1. Sr5NiNb36O96 (space group Pm): HSE06 calculated VBM–CBM gap 3.79 eV
2. Ca23PtHf4O32 (space group Cmmm, orthorhombic): HSE06 calculated VBM–CBM gap 3.03 eV
3. ZrSnO4 (space group Cmmm, orthorhombic): G0W0 with spin-orbit coupling calculated VBM–CBM gap 4.41 eV
4. Cs2Te3 (space group Immm): HSE06 calculated VBM–CBM gap 1.34 eV
5. Cu2ZnTiSe4 (space group Pmn21): HSE06 calculated VBM–CBM gap 1.61 eV
6. delta-GaSe (space group P63mc): DD-r2SCANH with spin-orbit coupling calculated VBM–CBM gap 2.20 eV [expt.: GaSe (P63mc): band gap = 2.3 eV (film, 3 layers, 77 K, scanning tunnelling spectroscopy)]
7. NaBiCl4 (space group P2/c): G0W0 with spin-orbit coupling calculated VBM–CBM gap 4.51 eV
8. calcium tungsten oxide (space group P2/c, monoclinic): HSE06 calculated VBM–CBM gap 5.07 eV
9. As3Te4 (space group R-3m, rhombohedral): r2SCAN+rVV10 calculated VBM–CBM gap 0.00 eV
10. MgRu2O6 (space group P-31m, trigonal): HSE06 calculated VBM–CBM gap 1.98 eV
11. Li2SrP2 (space group I4/mmm, tetragonal): r²SCAN calculated VBM–CBM gap 0.33 eV
12. arsenic(II) sulfide (space group C2/c, monoclinic): G0W0 with spin-orbit coupling calculated VBM–CBM gap 2.88 eV [expt.: As4S4 (realgar, P21/c): band gap = 2.5 eV]
13. potassium hexahydroxostannate (space group R-3, rhombohedral): HSE06 calculated VBM–CBM gap 5.71 eV
14. Be2TeSe (space group I-42d, tetragonal): an optimally tuned hybrid with spin-orbit coupling calculated VBM–CBM gap 3.26 eV
15. stannite Ag2CdGeSe4: HSE06 calculated VBM–CBM gap 0.85 eV
16. Ga10Ge2O19 (space group Pm, monoclinic): r²SCAN calculated VBM–CBM gap 2.61 eV
17. Sc2O2(SeO3) (space group P2_1/c, monoclinic): HSE06 calculated VBM–CBM gap 5.82 eV
18. SrCaMgP2 (space group Cmc2_1, orthorhombic): HSE06 calculated VBM–CBM gap 1.83 eV
19. hexagonal Ni2In: r²SCAN calculated VBM–CBM gap 0.00 eV
20. TmAgMo2O8 (space group P2/c, monoclinic): r²SCAN (remark: 4f levels left out) calculated VBM–CBM gap 1.76 eV
21. cubic pyrochlore scandium digermanate: an optimally tuned hybrid with spin-orbit coupling calculated VBM–CBM gap 6.35 eV
22. cryolite-type Na3CuF6: HSE06 calculated VBM–CBM gap 4.28 eV
23. KZnAs (space group P4/nmm, tetragonal): r2SCAN+rVV10 calculated VBM–CBM gap 0.35 eV
24. Bi2FeO6 (space group P4_2/mnm, tetragonal): HSE06 calculated VBM–CBM gap 0.00 eV